Computed values

With rev-vdW-DF2, we obtain for orthorhombic AgNbO₃ (No. 57) a calculated band-gap energy of 1.6 eV. Measurements on it find a band gap of 2.8 eV (polycrystal, UV-vis absorption).
Calculations on ilmenite NiTiO₃ (No. 148) (using the r2SCAN+U-optimized structure) with r2SCAN+DMFT on the frontier bands at 600 K, paramagnetic yield a calculated band-gap energy of 3.2 eV.
With PBE0, we obtain for 2H-SnS₂ (No. 164) (structure from r2SCAN with the rVV10 vdW correction) a calculated band-gap energy of 3.0 eV. As measured, it has a band gap of 2.2 eV (298 K, direct).
Calculations on orthorhombic Ag₈GeS₆ (No. 33) (using the r²SCAN-relaxed structure) with HISS yield a calculated band-gap energy of 2.0 eV. In the lab, Ag8GeS6 (Pna21) shows a band gap of 1.39 eV (single crystal, photocurrent quantum yield spectra).